First-principles data

orthorhombic Y2AlN3 [Immm, orthorhombic] was studied in CHGNet 0.3.0 (machine-learned potential), where its volume equals 12.9 Å³ per atom. orthorhombic ordered Si0.5Sn0.5 [Imm2, orthorhombic] (+2% uniaxial strain along [100]) was studied in GFN1-xTB (tight binding), where its total energy per atom referenced to zero strain equals 2.471 meV atom⁻¹ and its uniaxial stress σ (positive in tension) equals 1.424 GPa. In experiments on BaZrO3 (Pm-3m), the band gap is 4.74 eV (cubic perovskite, UV-visible transmittance). cubic perovskite BaZrO3 was studied in rSCAN, where its theoretical E_gap equals 3.70 eV. tetragonal HfWTe8 [P422, tetragonal] was studied in PET-OMat-S (machine-learned potential), where its formation energy equals -0.24 eV/atom.